DFT results

Calculations on Bi2O6ScTi (No. 146) with PET-OMat-S (machine-learned potential) yield an elastic constant C44 of 46.06 GPa, a Poisson's ratio (Hill average) of 0.344, a longitudinal speed of sound in a polycrystal of 4.582 km/s, a transverse speed of sound in a polycrystal of 2.235 km/s and an elastic Debye temperature of 315.6 K.
With PET-MAD-S 1.6 (machine-learned potential), we obtain for GaIn2P2Sb (No. 156) an elastic constant C44 of 24.82 GPa, a Poisson's ratio (Hill average) of 0.296, a Vickers hardness (empirical estimate) of 4.062 GPa, a longitudinal speed of sound in a polycrystal of 4.300 km/s, a transverse speed of sound in a polycrystal of 2.315 km/s and an elastic Debye temperature of 257.6 K.
When Ti (P6/mmm) is measured, the C44 is 70.5 GPa (300 K, measured polycrystal stiffness). When Ti (P63/mmc) is measured, the longitudinal speed of sound is 6260 m/s (293 K) and the transverse speed of sound is 3.2 km/s (293 K). When Ti (hcp, P63/mmc) is measured, the Poisson's ratio is 0.34 and the Debye temperature is 426 K (0 K, calorimetric). Calculations on Ti (No. 191) with MEAM (force field) yield an elastic constant C44 of 34.46 GPa, a Poisson's ratio (Hill average) of 0.327, a longitudinal speed of sound in a polycrystal of 6.026 km/s, a transverse speed of sound in a polycrystal of 3.054 km/s and an elastic Debye temperature of 392.9 K.
Experiment gives Ir (Fm-3m) a C44 of 270 GPa (0 K). With LDA, we obtain for fcc Ir (Fm-3m) an elastic constant C44 of 293.7 GPa.
With SevenNet-l3i5 (machine-learned potential), we obtain for Y2Sc3N5 (R-3m) an elastic constant C44 of 117.3 GPa.
Calculations on CGeInV (No. 160) with PET-OMat-S (machine-learned potential) yield an elastic constant C44 of 12.25 GPa, a Poisson's ratio (Hill average) of 0.439, a longitudinal speed of sound in a polycrystal of 3.936 km/s, a transverse speed of sound in a polycrystal of 1.298 km/s and an elastic Debye temperature of 163.4 K.
In experiments on CV (cubic, Fm-3m) at ambient pressure, the Poisson's ratio is 0.22. With PBEsol, we obtain for rock-salt CV (at 3 GPa) an elastic constant C44 of 192.2 GPa, a Poisson's ratio (Hill average) of 0.226, a longitudinal speed of sound in a polycrystal of 10.33 km/s, a transverse speed of sound in a polycrystal of 6.148 km/s and an elastic Debye temperature of 984.6 K.
Calculations on fluorite-type PtSn2 (Fm-3m) with AM05 yield an elastic constant C44 of 24.75 GPa.
Calculations on Hg3S3Se2TeZn3 (No. 157) with Stillinger-Weber (force field) yield an elastic constant C44 of 24.21 GPa, a Poisson's ratio (Hill average) of 0.324, a longitudinal speed of sound in a polycrystal of 4.019 km/s, a transverse speed of sound in a polycrystal of 2.051 km/s and an elastic Debye temperature of 234.4 K.
Experiment gives BrNa (Fm-3m) a C44 of 9.95 GPa (300 K), a Poisson's ratio of 0.26 (cubic, 293 K, polycrystal average from single-crystal data), a longitudinal speed of sound of 3.357 km/s (rock salt, 298 K, Hill average of single-crystal elastic constants, ultrasonic pulse), a transverse speed of sound of 1.912 km/s (NaCl structure, polycrystal, derived from elastic constants and density, VRH average) and a Debye temperature of 225 K (measured at about half the Debye temperature). Calculations on rock-salt BrNa (No. 225) with optB88-vdW yield an elastic constant C44 of 9.91 GPa, a Poisson's ratio (Hill average) of 0.258, a longitudinal speed of sound in a polycrystal of 3.534 km/s, a transverse speed of sound in a polycrystal of 2.019 km/s and an elastic Debye temperature of 223.5 K.
With vdW-DF-cx, we obtain for GeMgSr (No. 216) (on the lattice of CaMgGe) an elastic constant C44 of 15.82 GPa, a Poisson's ratio (Hill average) of 0.315, a longitudinal speed of sound in a polycrystal of 4.671 km/s, a transverse speed of sound in a polycrystal of 2.429 km/s and an elastic Debye temperature of 274.1 K.
With PET-OMAD-S (machine-learned potential), we obtain for ordered Ta0.4Nb0.6As (No. 166) an elastic constant C44 of 88.27 GPa, a Poisson's ratio (Hill average) of 0.362, a longitudinal speed of sound in a polycrystal of 4.766 km/s, a transverse speed of sound in a polycrystal of 2.213 km/s and an elastic Debye temperature of 283.6 K.
With PET-MAD-S 1.6 (machine-learned potential), we obtain for Ge5HfN8 (I-4) (remark: doubtful: the cell is unstable against strain in DFT) an elastic constant C44 of 111.8 GPa and a Poisson's ratio (Hill average) of 0.332.
With PET-OMat-S (machine-learned potential), we obtain for YCrGe3 (P63/mmc) an elastic constant C44 of 39.45 GPa and a Poisson's ratio (Hill average) of 0.436.
Experimentally, Au (Fm-3m) has a C44 of 42 GPa (fcc). With LAK, we obtain for Au an elastic constant C44 of 15.54 GPa.
Calculations on FeO2Pb (No. 123) with SevenNet-l3i5 (machine-learned potential) (remark: doubtful: it relaxed to a cell whose proportions differ from the given one's by over 8%) yield an elastic constant C44 of 22.13 GPa, a Poisson's ratio (Hill average) of 0.377, a longitudinal speed of sound in a polycrystal of 4.460 km/s, a transverse speed of sound in a polycrystal of 1.983 km/s and an elastic Debye temperature of 270.5 K.